{"formula": "monoclinic HfTi3O8", "sg": "Cm, #8", "case": "at 20 gigapascals", "xc": "PBE", "volume [Å³/atom]": 11.3}
{"formula": "orthorhombic Sr2HfZrO6", "sg": "Amm2, #38", "xc": "PBEsol", "volume [Å³/atom]": 14.0}
{"formula": "trigonal Ga3Al3N5P", "sg": "P3m1, #156", "xc": "PET-OMat-S (machine-learned potential)", "volume [Å³/atom]": 12.4}
{"formula": "hcp zinc", "sg": "P63/mmc, #194", "case": "-2% strain applied along the [0001] axis", "xc": "r2SCAN", "remark": "without LO-TO splitting", "highest zone-center phonon [cm-1]": 162, "lab value": "unstrained Zn (hcp, P63/mmc): highest zone-centre phonon = 4.57 THz (80 K, Γ3+ mode)"}
{"formula": "tetragonal BaSc2HfO6", "sg": "P4/mmm, #123", "xc": "PBEsol", "formation energy [eV/atom]": -2.97}
{"formula": "tetragonal Ni3Fe", "sg": "I4/mmm, #139", "case": "under biaxial strain of +2.4% in the (001) plane", "xc": "PBEsol", "magnetic moment [μB/atom]": 1.13, "lab value": "unstrained Ni3Fe (Pm-3m): saturation moment per atom = 1.183 μB (magnetic induction)"}
{"formula": "monoclinic MgSnGe2O7", "sg": "C2, #5", "xc": "MACE-MPA-0 (machine-learned potential)", "bulk modulus [GPa]": 133}
{"formula": "hexagonal molybdenum mononitride (MoN)", "sg": "P63/mmc, #194", "case": "under biaxial strain of -1% in the (0001) plane", "xc": "LDA", "lowest optical phonon at the zone centre (negative if imaginary) [cm⁻¹]": 121.2}
{"formula": "rock-salt HfN", "sg": "Fm-3m", "xc": "BLYP", "volume [Å³/atom]": 12.1, "lab value": "volume = 11.53 Å³/atom (diffraction)"}
{"formula": "tetragonal PtPd2NiSi2", "sg": "P-4m2, #115", "xc": "PBE", "density of states within about 0.2 eV of the Fermi level [states/eV per atom]": 0.502}
{"formula": "beta-gallium(II) sulfide", "xc": "r2SCAN+D3(BJ)", "volume [Å³/atom]": 21.5, "lab value": "volume = 21.57 Å³/atom (diffraction)"}
{"formula": "tetragonal Ca2TiNbO6", "sg": "P4/mmm, #123", "xc": "LDA", "density of states within about 0.2 eV of the Fermi level [states/eV per atom]": 0.187}
{"formula": "rhombohedral AlBNP", "sg": "R3m, #160", "xc": "LDA", "remark": "doubtful: it includes the strain energy of another functional's geometry", "formation energy [eV/atom]": -0.51}
{"formula": "orthorhombic CsAuO", "sg": "Cmcm, #63", "xc": "MACE-MPA-0 (machine-learned potential)", "remark": "doubtful: it relaxed to a cell whose proportions differ from the given one's by over 8%; without LO-TO splitting", "highest zone-center phonon [cm-1]": 541}
{"formula": "rhombohedral Ti2NbTa2C5", "sg": "R3m, #160", "xc": "r2SCAN", "lattice constant a [Å]": 3.129, "lattice constant c [Å]": 38.23, "density [g/cm³]": 9.381, "mean distance to the nearest neighbour [Å]": 2.203, "shortest distance from Ta to its first shell of neighbours [Å]": 2.208, "longest distance from Ta to its first shell of neighbours [Å]": 2.231}
{"formula": "FeB-type titanium monosilicide", "case": "at 7.5 gigapascals", "xc": "r2SCAN", "density of states within about 0.2 eV of the Fermi level [states/eV per atom]": 0.243}